DFT results

ZrIrGa₂ in Cmcm, (1 1 0) surface, 7.7 Å slab; HSE06; work function 3.5 eV
MnNi₂Cu in I4/mmm, (1 0 0) surface, 5.4 Å slab; r2SCAN; work function 4.6 eV
MgMnPd₆ in I4mm, (1 0 0) surface, 9.7 Å slab; HSE06; work function 4.6 eV
CoPS in Pmn2₁, (0 1 0) surface, 17.5 Å slab; PBEsol; work function 5.1 eV
MgYAuAg, (110)-oriented slab, about 7 Å thick, with mercury in place of the outermost silver; r2SCAN; work function 3.6 eV
Nb₂Sn₃ in Cmce, (0 1 0) surface, 10.1 Å slab; WC; work function 4.6 eV
ScAu₂Zn in Fm-3m, (1 1 0) surface, 9.2 Å slab; r2SCAN; work function 4.1 eV
Ca3Co4Ga2 in C2/m, (010) surface, 6.1 Å film; HSE06 (remark: doubtful); work function 3.2 eV
W₅Ir₄Ni in P4/mmm, (1 1 0) surface, 3.9 Å slab; r2SCAN; work function 4.5 eV
Mg4GaSn, (101) film, about 11 Å thick ({111} on the underlying cubic axes), with Li for the outermost Mg; MS1; work function 3.5 eV
marcasite FeS₂, (1 0 0) surface, 6.6 Å slab; optB88-vdW; work function 4.8 eV
La₂AuGe in Fm-3m, (1 1 0) surface, 7.9 Å slab; optPBE-vdW; work function 3.3 eV
Ti₃MoGa₂ in P4/mmm, (1 1 0) surface, 6.8 Å slab; r²SCAN+SOC; work function 4.5 eV
SrAu₂ZnGa in I-4m2, (1 0 0) surface, 6.4 Å slab; r²SCAN+D4; work function 3.5 eV
Sc5As4S in I4/m, (110) surface, 12.0 Å film; PBEsol; work function 4.0 eV
Pd₂Ge₃ in Pnma, (1 0 0) surface, 8.4 Å slab; PBEsol; work function 4.8 eV
Ba3Sr4 in I4/mmm, (101) surface, 4.7 Å film; vdW-DF3-opt1 (remark: doubtful); work function 2.5 eV
BaCuBiAs in P4/nmm, (1 0 0) surface, 6.5 Å slab; r2SCAN; work function 3.6 eV
Ti₄AlSiN₂ in P-6m2, (11-20) surface, 4.4 Å slab; r²SCAN+D3(BJ); work function 3.4 eV
SrP2 in P21/c, (001) surface, 11.9 Å film; HSE06 (remark: doubtful: the run may have ended in a false, metastable or unconverged electronic or spin state); work function 3.9 eV
SrGe2As2, neutral Sr vacancy in a sheet, 35-atom cell; r2SCAN (remark: doubtful); work function 5.0 eV
Sr₂Pd₂Ga, (100)-oriented slab, ~10 Å thick, indexed on the ordered crystal's axes, outermost Sr replaced by Ca; PBEsol; work function 3.2 eV
TaSe₂ in Cmce, free-standing 2D crystal, 3 ML; HSE06+D3(BJ); work function 5.6 eV [experiment: TaSe2 (P63/mmc): work function 5.5 eV (film, 4 layers, in-situ ultraviolet photoemission)]
TaCo₂NiSi₅, (11-20)-oriented slab, ~8 Å thick, indexed on the ordered crystal's axes, outermost Co replaced by Ru; PBEsol; work function 4.8 eV